DFT results

tau-MnAl (P4/mmm); BEEF-vdW (remark: without LO-TO splitting); ω_max(Γ) 330 cm-1
TaSnSe2 (P-6m2), -2.25% uniaxial strain along [1-100], other dimensions held; r2SCAN+SOC; calculated band gap Eg 0.00 eV
CdI2-type S2Si (No. 164), +1.2% shear strain between [11-20] and [0001]; PBEsol on HSE06 bands + spin-orbit coupling; electron mobility averaged over all directions at 300 K 95.46 cm2/V·s; directionally averaged hole mobility at 300 K 48.49 cm2/V·s
SeTe2 (No. 186), at 6 GPa; CHGNet 0.3.0+D3(BJ) (machine-learned potential); minimum optical phonon frequency ω_min at the Γ point (imaginary modes negative) -39.39 cm-1
Bi2SSb2SeTe4 (No. 8), -1% uniaxial strain along [001]; r2SCAN+D3(BJ); cell parameter a 20.34 angstrom; length of lattice vector b 4.249 angstrom; c-axis lattice parameter 7.267 angstrom; density 6.844 g/cm3; ⟨dNN⟩ 2.904 angstrom; shortest S–X distance (X in the first shell) 2.575 angstrom
HfV3P2 (I4mm), -1.5% biaxial strain in the (110) plane; r2SCAN+SOC; volume 13.6 Å^3/atom
Na2O2Pd (No. 166); r2SCAN meta-GGA; minimum optical phonon frequency ω_min at the Γ point (imaginary modes negative) 118.2 cm-1
Ca4ScSe6Y (No. 12); MACE-MPA-0 (machine-learned potential); volume 24.8 Å^3/atom
Na3PS3 (No. 160); GGA-PBEsol; calculated band gap Eg 2.10 eV
Ag2GeSTe2 (No. 36); GGA-PBEsol (remark: without LO-TO splitting); ω_max(Γ) 306 cm-1
Au3CdY4 (No. 123); GGA-PBEsol (remark: without LO-TO splitting); ω_max(Γ) 172 cm-1
FeV4W3 (No. 229); r2SCAN meta-GGA; DOS within ~0.4 eV of EF 0.569 states/eV per atom; maximum phonon frequency at Γ (simulation cell) 326.2 cm-1
F6SiZn (No. 225); GGA-PBEsol; calculated minimum direct band gap 5.750 eV
GeSi4Sn (No. 8); r2SCAN+rVV10 (remark: doubtful: it includes the strain energy of another functional's geometry); heat of formation 0.06 eV atom⁻¹
In4AsSb3 (I-42m); r2SCAN meta-GGA; heat of formation -0.27 eV atom⁻¹
MgLaCuAu (R3m); WC; DOS within ~0.2 eV of EF 0.665 states/eV per atom; ⟨vF⟩ 4.917 10⁵ m/s
L10 MnPt, +0.8% uniaxial strain along [001]; MACE-MPA-0 (machine-learned potential); maximum phonon frequency at Γ (simulation cell) 224.6 cm-1; E_strain 0.363 meV/atom; uniaxial stress (+ tensile, − compressive) 0.996 GPa
CsTe (No. 55); GGA-PBEsol (remark: doubtful); mean clamped-ion dielectric constant 6.047; mean long-wavelength refractive index 2.459
Pt5GaP (P4/mmm); HSE06 hybrid DFT; minimum optical phonon frequency ω_min at the Γ point (imaginary modes negative) 59.29 cm-1
AlCoIrZr (No. 216), +1.2% biaxial strain in the (001) plane; vdW-DF-cx; DOS within ~0.2 eV of EF 0.403 states/eV per atom; ⟨vF⟩ 3.501 10⁵ m/s; spin polarization P close to the Fermi level 51.80 %; largest single-site spin moment (m_max) 0.950 μB; E_strain 3.287 meV/atom; mean in-plane stress σ∥ (positive = tensile) 2.979 GPa
Al4Co6NbTa (No. 139); HSE06 hybrid DFT; DOS within ~0.4 eV of EF 0.343 states/eV per atom; maximum phonon frequency at Γ (simulation cell) 416.9 cm-1; mixing energy relative to NbCo3Al2 and TaCo3Al2 in the P4/mmm structure -0.323 meV/atom
Br3ClF4K2Ti2 (No. 107); GGA-PBEsol; magnetic moment per atom 0.17 μ_B/atom
RbLiSe (P4/nmm), on the lattice of KLiSe; HSE06@PBE; calculated band gap Eg 3.73 eV
CoF6Rb (No. 166); r2SCAN meta-GGA; magnetic moment per atom 0.25 μ_B/atom
In2MgO6Si (No. 146); GGA-PBEsol; Debye temperature (elastic) 586.2 K
Fe3Pt4Ru (No. 139); r2SCAN meta-GGA (remark: not the ground state); Poisson's ratio (Voigt–Reuss–Hill average) 0.295; longitudinal wave velocity of the polycrystalline aggregate 4.981 km s⁻¹; transverse sound velocity vt of the polycrystalline aggregate 2.686 km s⁻¹; Debye temperature (elastic) 369.6 K
RhSiTi (No. 194); PET-OMAD-S (machine-learned potential); elastic tensor component C44 13.71 GPa; Poisson's ratio (Voigt–Reuss–Hill average) 0.406; longitudinal wave velocity of the polycrystalline aggregate 5.734 km s⁻¹; transverse sound velocity vt of the polycrystalline aggregate 2.277 km s⁻¹; Debye temperature (elastic) 320.8 K
CSi (No. 187), -1% uniaxial strain along [0001]; GFN1-xTB (tight binding); E_strain 0.099 meV/atom; uniaxial stress (+ tensile, − compressive) -0.198 GPa
AuKO2 (No. 63), +1.5% biaxial strain in the (001) plane, other dimensions held; r2SCAN meta-GGA; calculated band gap Eg 1.87 eV
Ga4Mn (No. 229), +1% biaxial strain in the (111) plane; DFT-LDA; DOS within ~0.4 eV of EF 0.366 states/eV per atom; largest single-site spin moment (m_max) 1.419 μB [observed: unstrained Ga4Mn (cubic PtHg4 type, Im-3m): ordered moment = 0.8 μB (for Mn, 1.5 K, neutron powder diffraction)]
NaGaTe2 (I-42d); HSE06 hybrid DFT; volume 34.2 Å^3/atom
Al2SiTi3Zr3 (No. 189), on the lattice of Zr3Ti3Sn2Si; DFT-LDA; DOS within ~0.2 eV of EF 1.231 states/eV per atom